Calculated properties

rVV10 predicts that FePS<sub>3</sub> (iron phosphorus trisulfide) [C2/m] has a total magnetic moment per atom of 0.78 Bohr magnetons per atom.
PET-MAD-S 1.6+D3(BJ) (machine-learned potential) gives CuAu-ordered AlGaN2 [P-4m2] (+2% biaxial strain in the (001) plane) a V/N of 11.0 Å³/atom.
r2SCAN gives Cd1 O3 S1 Zn3 [Pm] a V/N of 14.9 Å³/atom.
HSE06 predicts that Ba1 Mn2 Sb2 [I4/mmm] (on the lattice of BaMn2As2) has a largest atomic spin magnetic moment of 3.884 μB. In the lab, unstrained Ba1 Mn2 Sb2 (tetragonal ThCr2Si2-type, I4/mmm) shows an ordered moment of 3.83 μB (single crystal, for Mn, 6 K, single-crystal neutron diffraction).
PBEsol gives Co8 Ti1 W3 [P-4m2] a V/N of 11.6 Å³/atom.
r2SCAN predicts that CdSb (cadmium antimonide) [Pbca] has a calculated smallest valence-to-conduction band gap at the same k-point of 0.500 eV.
PBE0 predicts that B3 Ga1 N2 P2 [Imm2] (+1.6% biaxial strain in the (010) plane) has a calculated smallest valence-to-conduction band gap at the same k-point of 3.053 eV.
WC gives Fe1 Ni1 [P4/nmm] (+2% biaxial strain in the (110) plane, other dimensions held) a density of states within about 0.2 eV of the Fermi energy of 0.957 states/eV per atom, a Fermi-surface average of v<sub>F</sub> of 2.947 10⁵ m/s, a spin polarization around the Fermi energy of -51.33 % and a largest atomic spin magnetic moment of 2.625 μB. Measurements on unstrained Fe0.5Ni0.5 (alloy, Fm-3m) find an ordered moment of 2.6 μB (for Fe, neutron diffraction and magnetometry).
PBEsol gives AlN [F-43m] a calculated density of 3.241 g/cm3, an average distance from each atom to its closest neighbor of 1.896 angstrom, an a of 4.379 angstrom and an average nearest-neighbor distance at the 4-coordinate Al site of 1.896 angstrom. Measurements on it find a = 4.38 Å (zincblende, 298 K). Measurements on AlN (wurtzite, P63mc) find a density of 3.26 g/cm³ (300 K).
LDA gives a sheet of VWSe4 (+1% biaxial strain in its plane) a work function φ of 5.61 eV.
WC gives Al1 In1 O3 [Imma] a calculated smallest valence-to-conduction band gap at the same k-point of 1.929 eV.
PET-OMat-S+D3(BJ) (machine-learned potential) predicts that Ca1 H9 Re1 [P6<sub>3</sub>/mmc] has an elastic tensor component C<sub>44</sub> of 5.86 GPa.
optB88-vdW predicts that Au1 Bi1 F1 N1 [P3m1] has a hole eff. mass (directional harmonic avg.) of 1.469 m0.
PW91 gives MgCdCoO3 [P3m1] a density of states within about 0.4 eV of the Fermi energy of 0.365 states/eV per atom, a spin polarization around the Fermi energy of -86.73 % and a largest atomic spin magnetic moment of 2.604 μB.
PBE predicts that Ag1 F2 Li1 [R-3m] has a V/N of 12.6 Å³/atom.
MS2 gives D03 Fe<sub>3</sub>Ga [Fm-3m] a total magnetic moment per atom of 1.76 Bohr magnetons per atom.